Computed values

When unstrained AgBr (Fm-3m) is measured, the electron mass is 0.29 m_e (polaron). DFT-LDA gives zinc blende silver monobromide (biaxial ε∥ = +0.5%, (001) plane) an electron effective mass of 0.18 m0.
B3LYP predicts that Tl3PBr6 (No. 225) (using the Cs3PBr6 cell parameters) has a calculated band gap of 2.50 eV.
GGA-PBE gives Zn2Li (No. 194) (remark: doubtful) an electronic density of states near the Fermi level (within about 0.4 eV) of 0.284 states/eV per atom.
GGA-PBE predicts that BiLiO2 (No. 99) has an electron effective mass of 0.59 m0.
GGA-PBEsol predicts that TiSi2NbC4 (No. 156) (biaxial ε∥ = -0.8%, (0001) plane) has a lattice strain Δd/d0 of the (0001) planes of 0.456 %.
GFN1-xTB (tight binding) predicts that molybdenum sulfoselenide (No. 164) (biaxial ε∥ = -0.8%, (0001) plane) (remark: doubtful: it relaxed to a cell whose proportions differ from the given one's by over 8%) has a directionally averaged hole effective mass (harmonic mean) of 1.385 m0, a strain energy of 1.305 meV atom⁻¹ and an average in-plane normal stress (+ tensile, − compressive) of -1.400 GPa.
GGA-PBEsol gives CuRh (No. 187) (using the NiCu cell parameters) a calculated band gap of 0.00 eV.
r2SCAN meta-GGA predicts that Sn2PbSrO6 (No. 123) (remark: doubtful) has a directionally averaged hole effective mass (harmonic mean) of 1.336 m0.
HSE03 predicts that B2NSb (No. 115) has a calculated band gap of 0.00 eV.
r2SCAN meta-GGA gives Ti3NbO8 (No. 25) (biaxial ε∥ = +4.5%, (100) plane) a cell parameter a of 3.733 angstrom, a unit cell dimension b of 6.349 angstrom, a cell parameter along the c axis of 9.349 angstrom, a calculated density of 2.732 g/cm3, an average nearest-neighbor distance ⟨dNN⟩ of 1.899 angstrom and a minimum first-shell distance around O of 1.844 angstrom.
GGA-PBE gives Fe2YSiC (No. 63) a volume of 13.2 Å3/atom.
GGA-PBEsol predicts that W2GeSi (No. 187) has a C13 of 196.9 GPa, a C33 of 408.6 GPa, a C44 of 206.0 GPa, an isotropic Poisson ratio (VRH) of 0.278, a vL (polycrystal) of 5.431 km/s and an isotropic aggregate VS of 3.010 km/s.
HSE06@PBE predicts that Mg2PbSeTe2 (No. 44) (uniaxial [010] strain of +2%, laterally clamped) has a calculated minimum vertical band gap of 2.208 eV.
revTPSS predicts that Zr2CN (No. 69) has an electronic density of states near the Fermi level (within about 0.4 eV) of 0.230 states/eV per atom.
Measurements on CdF2 (Fm-3m) find a band gap of 8.0 eV (approximate). GW (G₀W₀@PBE) predicts that fluorite CdF2 (Fm-3m) has a calculated band gap of 5.15 eV.
r2SCAN meta-GGA predicts that AlSc3YN5 (No. 44) (under biaxial strain of +2.4% in the (010) plane, other dimensions fixed) has an average nearest-neighbor distance ⟨dNN⟩ of 2.233 angstrom, a minimum first-shell distance around Y of 2.296 angstrom and a maximum first-shell Y–neighbour separation r_max of 2.438 angstrom.
In experiments on CdCl2 (R-3m), the refractive index is 1.85 (at 589 nm, middle principal value). r²SCAN+D3(BJ) predicts that cadmium dichloride (No. 166) has a wavenumber of the lowest-lying optical phonon at the Brillouin zone centre (negative if imaginary) of 134.6 cm-1, a relative permittivity εr (electronic contribution, averaged over directions) of 3.261, a n∞ (orientational average) of 1.806 and a ne − no of -0.150.
DFT-LDA gives GeSiO4 (C2) (+1.5% biaxial strain in the (001) plane, other dimensions held) an electron effective mass of 0.63 m0.
PBE+D3(BJ) gives HfSSe (No. 156) a C33 of 44.92 GPa and a C44 of 12.85 GPa.
GGA-PBEsol predicts that AgCo (No. 187) (spins antiparallel between neighbouring (10-10) planes) has an electronic density of states near the Fermi level (within about 0.4 eV) of 1.504 states/eV per atom, a maximum site-projected spin moment of 1.546 Bohr magnetons and a total energy with respect to the ferromagnetically initialised solution of 167.4 meV per Co atom.
MACE-MPA-0 (machine-learned potential) gives Tl2ZnLa2Li (No. 187) a ΔHf of -0.35 eV/atom.
MACE-MPA-0 (machine-learned potential) predicts that TaNbC2 (Cm) has a volume of 11.7 Å3/atom.
Experimentally, InNi2 (P63/mmc) at ambient pressure has a volume of 12.97 Å³/atom (diffraction). MACE-MPA-0 (machine-learned potential) gives hexagonal InNi2 (No. 194) (pressurized to 16 GPa) a volume of 12.8 Å3/atom.
rigid-ion Morse (force field) predicts that GeSi3O8 (No. 65) (biaxial ε∥ = +2.4%, (001) plane) has a strain energy of 11.89 meV atom⁻¹ and an average in-plane normal stress (+ tensile, − compressive) of 8.597 GPa.